{"formula": "tetragonal PtS", "case": "-1.5% axial strain in the [001] direction", "xc": "GFN1-xTB (tight binding)", "remark": "doubtful: it relaxed to a cell whose proportions differ from the given one's by over 8%", "strain energy E_s [meV/atom]": 1.036, "σ (uniaxial, tension positive) [GPa]": -1.245}
{"formula": "moissanite-6H (SiC)", "case": "+3% axial strain in the [0001] direction", "xc": "PBE+D3(BJ)", "atomic volume [Å3/atom]": 11, "experiment": "unstrained SiC (6-layer polytype, P63mc): volume 10.36 Å³/atom (diffraction)"}
{"formula": "B20 PtAl", "case": "at p = 7.5 GPa", "xc": "PET-OMAD-S (machine-learned potential)", "speed of sound (longitudinal, polycrystalline) [km s⁻¹]": 4.992, "S-wave velocity of the polycrystalline material [km s⁻¹]": 2.493, "Debye temperature from elastic constants [K]": 346.5}
{"formula": "A-La2O3", "xc": "SCAN", "calculated direct band gap [eV]": 4.350, "experiment": "La2O3 (C-form, Ia-3): optical gap 5.6 eV (film, onset of strong absorption, UV absorption edge)"}